DFT results

C8H4N2 (P2_1/c), under 1.5 GPa pressure by rVV10 -> mean atomic volume 10 Å3/atom [expt.: C8H4N2 (P21/c) at ambient pressure: volume 11.77 Å³/atom (293 K, diffraction)]
MgCuP (P4/nmm) by r2SCAN -> mean atomic volume 15 Å3/atom
Fe2Co3PtNi2 (Pmm2) by PBEsol -> mean atomic volume 11 Å3/atom
CrGaB2O6 (R-3), +1.5% uniaxial deformation along [0001] by PET-OMat-S (machine-learned potential) -> mean atomic volume 9 Å3/atom
ordered AlSeBr0.25Cl0.25I0.5 (P1) by vdW-DF2 -> mean atomic volume 33 Å3/atom
C2F6Hg2O6S2 (P-1), at 1.5 GPa by HSE06+D3(BJ) -> mean atomic volume 14 Å3/atom [expt.: C2F6Hg2O6S2 (P-1) at ambient pressure: volume 15.53 Å³/atom (diffraction)]
K3NbO4 (I-42m) by HSE06 -> mean atomic volume 22 Å3/atom
Au2ZnSiS3Se (Cm) by PBEsol (remark: doubtful: it relaxed to a cell whose proportions differ from the given one's by over 8%) -> mean atomic volume 21 Å3/atom